Computed values

As1 Co6 Mn5 (Cmmm); DFT-r2SCAN; calculated bandgap: 0.0 eV
HfTi3N (Pm); DFT-r2SCAN; calculated bandgap: 0.0 eV
TlCdF<sub>3</sub> fluoroperovskite (Pm-3m); DFT-HSE06; calculated bandgap: 5.4 eV
Cu2 Se1 Sn1 Te3 Zn1 (Cm); DFT-HSE06; calculated bandgap: 0.4 eV
KCuTe2 (P4/nmm); DFT-HSE06; calculated bandgap: 0.0 eV
antifluorite Mg<sub>2</sub>Ge; DD-RSH-CAM with spin-orbit coupling; calculated bandgap: 0.4 eV; vs experiment: band gap 0.54 eV (polycrystal)
Be1 Cu1 Ga1 Se3 (Cm); DFT-HSE06; calculated bandgap: 1.8 eV
Sb2 Te3 (Pnma); HSE06+D3; calculated bandgap: 0.6 eV; vs experiment: Sb2 Te3 (rhombohedral, R-3m): band gap 0.3 eV
Ag1 F4 O1 V1 (P2<sub>1</sub>/c); r2SCAN+rVV10; calculated bandgap: 1.8 eV
Hg2GeO4 (Pnma); DFT-HSE06; calculated bandgap: 1.6 eV
Ba1 Cu1 Dy1 Te3 (Cmcm); DD-RSH-CAM (remark: 4f levels left out); calculated bandgap: 1.4 eV
wurtzite-derived ZnTiN<sub>2</sub>; DFT-r2SCAN; calculated bandgap: 2.7 eV